TaHfC$_2$ [P4/mmm], same cell size and shape as TaNbC$_2$
functional: PBEsol
average DOS within approximately ±0.2 eV of the Fermi level: 0.258 states/eV per atom
average Fermi velocity: 8.173 10⁵ m/s

WSe$_2$, atomically thin sheet
functional: PBE
remark: without LO-TO splitting
highest-frequency Γ mode without LO–TO splitting: 300 cm-1

LaSc [P4/mmm], ε$_{biax}$ = +2% in the (001) plane, all other strains zero
functional: PBEsol
frequency of the lowest Γ-point optical mode (negative values denote imaginary frequencies): 157.1 cm-1

TeGeO$_4$ [Cmmm]
functional: LDA+U
CBM effective mass: 0.85 m_0

SnI2, sheet
functional: PBE0@PBE
valence band maximum below the vacuum level: 6.8 eV

KAgBr$_2$ [P-3m1]
functional: LDA
hole effective mass (harmonic mean over directions): 1.024 m_0

B$_2$Al$_2$P$_3$As [Amm2]
functional: PET-OMat-S (machine-learned potential)
θ$_D$ from the mean sound velocity: 613.6 K

hexagonal MoTe$_2$, biaxially strained by +1.5% in the (0001) plane
functional: GW (G0W0 from PBE)
calculated energy gap: 0.9 eV
measured: unstrained MoTe2 (2H, P63/mmc): band gap = 1.0 eV (indirect, bulk)

Ga$_8$Te$_2$Se$_3$S$_3$ [Cm]
functional: HSE06@PBE
calculated energy gap: 1.6 eV

RbMo2O6 [Fd-3m]
functional: PBE
net magnetic moment μ: 0.1 μ_B/atom

Pt$_3$Pb$_2$TeS [R3m], uniaxial strain ε = -0.5% along [0001]
functional: PBE
lattice parameter a: 6.328 angstrom
c lattice constant: 14.44 angstrom
calculated density: 11.53 g/cm3
avg. NN distance r$_{NN}$: 2.559 angstrom
distance from sulfur to the closest atom in its first coordination shell: 2.329 angstrom
longest S bond length in the first coordination shell: 2.329 angstrom

CaZnSSe [P3m1]
functional: LDA
CBM effective mass: 0.19 m_0

InTe [P6$_3$/mmc]
functional: rev-vdW-DF2
volume per atom: 37 Å³/atom
measured: InTe (Fm-3m): volume = 29.22 Å³/atom (diffraction)

TiCrC$_2$ [P4/mmm]
functional: r2SCAN+rVV10
remark: doubtful
average DOS within approximately ±0.2 eV of the Fermi level: 0.646 states/eV per atom
average Fermi velocity: 3.537 10⁵ m/s

Mo$_2$SeS$_3$, atomically thin sheet, uniaxial strain ε$_{xx}$ = +1.6%, x ∥ shortest lattice vector
functional: GFN1-xTB (tight binding)
CBM effective mass: 0.54 m_0

LuAgV$_4$O$_{12}$ [P-1], biaxially strained by +0.5% in the (001) plane
functional: PBEsol
longest O bond length in the first coordination shell: 2.029 angstrom
ε$_{zz}$ (z normal to the (001) plane): -0.346 %

SiSn [Pmma], uniaxial strain ε = -3% along [010]
functional: r2SCAN
volume per atom: 27 Å³/atom

Na [Im-3m]
functional: PBE+D3(BJ)
average DOS within approximately ±0.2 eV of the Fermi level: 0.440 states/eV per atom
average Fermi velocity: 10.82 10⁵ m/s
ħω_p (directional average): 6.265 eV
mean ρ$_0$ × λ over crystal directions: 13.24 10⁻¹⁶ Ω m²
measured: plasma energy = 5.91 eV (from optical plasma edge, core polarisation neglected)

CdIn$_2$ [Fm-3m]
functional: r2SCAN
remark: doubtful
average Fermi velocity: 13.59 10⁵ m/s

AgSbS$_2$ [R3m]
functional: PET-OMat-S (machine-learned potential)
Hill-averaged shear modulus G$_H$: 9.99 GPa
E$_{VRH}$: 28.23 GPa
elastic constant C$_{11}$: 70.49 GPa
elastic constant C$_{12}$: 33.73 GPa
elastic constant C$_{13}$: 46.49 GPa
elastic constant C$_{33}$: 118.8 GPa

InScAl$_2$O$_6$ [P2$_1$/c]
functional: PBEsol0
calculated smallest valence-to-conduction band gap at the same k-point: 4.121 eV

Ti$_2$TaRu$_3$ [Cmmm]
functional: PBEsol
lattice parameter a: 6.149 angstrom
unit cell dimension b: 18.45 angstrom
c lattice constant: 3.083 angstrom
calculated density: 11.01 g/cm3
avg. NN distance r$_{NN}$: 2.657 angstrom
distance from ruthenium to the closest atom in its first coordination shell: 2.642 angstrom

Ga4PAs2Sb [Pm]
functional: PBEsol
frequency of the lowest Γ-point optical mode (negative values denote imaginary frequencies): 46.24 cm-1

NbMoN$_2$ [P3m1]
functional: PBE
average DOS within approximately ±0.4 eV of the Fermi level: 0.394 states/eV per atom

Li$_2$Cr$_3$BiO$_8$ [R-3m]
functional: r2SCAN
largest on-site spin moment: 2.850 Bohr magnetons

Pb3S2Se [P-3m1], +1.6% biaxial strain in the (0001) plane
functional: LDA
ε$_{zz}$ (z normal to the (0001) plane): -1.758 %

PtPdGeSi [Pmn2$_1$], uniaxial strain ε = +2% along [001]
functional: r2SCAN
calculated energy gap: 0.0 eV

NiH$_2$O$_2$, atomically thin sheet
functional: MS2
hole effective mass (harmonic mean over directions): 1.132 m_0
largest on-site spin moment: 1.711 Bohr magnetons

SnC [P6$_3$mc], under 12 GPa pressure
functional: PBEsol
volume per atom: 15 Å³/atom

SiPSe$_3$ [P2$_1$/c]
functional: PBEsol
remark: doubtful: it includes the strain energy of another functional's geometry
E$_f$: 0.0 eV/atom

NbW$_3$O$_8$ [Cmmm], uniaxial strain ε = +4.5% along [001]
functional: PBEsol
c lattice constant: 5.758 angstrom

Ni$_2$BiBr [P-6m2], under 10 GPa pressure
functional: PBE
calculated energy gap: 0.0 eV